HfRb₂O₃ (space group Cmcm); HSE06 hybrid DFT; calculated least direct gap 5.08 eV
BiSn₃Na₃Sb₂ (space group P6₃mc); r2SCAN meta-GGA; volume 32 Å³ per atom
cesium chromium tribromide (space group C2/m); r2SCAN+rVV10; formation energy -1.5 eV per atom
calcium carbide (space group I4/mmm); r2SCAN meta-GGA; density 2.23 g/cm³; energy above competing phases -24 meV/atom; cohesive energy 5.91 eV/atom; vs expt.: density = 2.22 g/cm³ (specific gravity)
Bi2MoO6 (space group I-42m); r2SCAN meta-GGA; volume 16 Å³ per atom; vs expt.: Bi2MoO6 (Pca21): volume = 13.64 Å³/atom (diffraction)
V₂F₅ (space group P2₁/c); r2SCAN+U; volume 12 Å³ per atom
Rb₂(OH)₂·H₂O (space group Pm); HSE06 hybrid DFT; calculated least direct gap 4.87 eV
MoO₄H₂ (space group Fmm2); r2SCAN+D4; formation energy -1.6 eV per atom; vs expt.: MoO4H2 (P-1): formation enthalpy = -1046 kJ/mol (white form)
PdNa₂H₄ (space group I4/mmm); r2SCANh; calculated band gap 3.3 eV
VLiF₃ (space group R3̄); r2SCAN+rVV10; volume 10 Å³ per atom
SnPt₂Lu₂ (space group P4₂/mnm); GGA-PBE; volume 21 Å³ per atom
Cs₃SbS₃ (space group R3m); r2SCAN meta-GGA; calculated band gap 2.9 eV
Hg2SO4 (space group I-4m2); r2SCAN meta-GGA; formation energy -0.9 eV per atom; vs expt.: Hg2SO4 (P2/c): formation enthalpy = -741.99 kJ/mol (298 K)
D023 zirconium trialuminide (space group I4/mmm); r2SCAN meta-GGA; calculated band gap 0.0 eV; vs expt.: band gap = 0 eV (tetragonal, a metal, no gap)
Rb2Al2Sb2O7 (space group P-3m1); HSE06 hybrid DFT; calculated band gap 4.6 eV
CrK₂S₂ (space group Immm); GGA-PBE; formation energy -0.9 eV per atom
IrCa₃Si (space group Pmc2₁); GGA-PBE; density 4.40 g/cm³; energy above competing phases 152 meV/atom; cohesive energy 3.88 eV/atom; states at Fermi level 0.84 per eV per atom
PbCsH₃ (space group Pm3̄m); HSE06 with spin-orbit coupling; excess of the least direct gap over the band gap by HSE06 with spin-orbit coupling 0.03 eV; narrowing of HSE06's band gap by spin-orbit coupling -0.12 eV
PtBaNaF (space group P4/nmm); HSE06 hybrid DFT; magnetic moment 0.0 μB per atom
L12 Pt₃Ni (space group Pm3̄m); GGA-PBEsol; density 19.12 g/cm³; states at Fermi level 1.70 per eV per atom
TiAl3-type Pd₃V; r2SCAN meta-GGA; formation energy -0.3 eV per atom
GdLu5Al2C2 (space group P4/mmm); r2SCAN meta-GGA; bulk modulus 91 GPa
FeCuLaSrO₅ (space group Pmmm); r2SCAN+U; calculated band gap 1.1 eV
PdRbF₃ (space group R3̄m); HSE06 hybrid DFT; density 4.69 g/cm³; vs expt.: PdRbF3 (cubic perovskite, Pm-3m): density = 5.16 g/cm³ (single crystal, pycnometry)
NdLi₂Te₂ (space group P3̄m1); r2SCAN+rVV10 (remark: 4f moments left out); magnetic moment 0.0 μB per atom
CaLiSb (space group P6̄2m); r2SCAN meta-GGA; magnetic moment 0.0 μB per atom
chalcopyrite silver aluminium selenide (space group I4̄2d); r2SCAN meta-GGA; electronic permittivity by r2SCAN 6.16
RbCaN₃H₆ (space group C2/c); AFQMC on cohesion (against r2SCAN); correction by AFQMC to the cohesive energy 0.00 eV per atom
ZnAg₂Cs₂P₂ (space group C2/m); HSE06 hybrid DFT; formation energy -0.4 eV per atom
MnAlSiN3 (space group Cc); r2SCAN meta-GGA; density 3.95 g/cm³; energy above competing phases 15 meV/atom; cohesive energy 5.53 eV/atom
LiNbWO6 (space group P-421m); r2SCAN meta-GGA; bulk modulus 117 GPa
AlNa₃As₂ (space group Ibam), spin-unpolarized; GGA-PBE; formation energy -0.5 eV per atom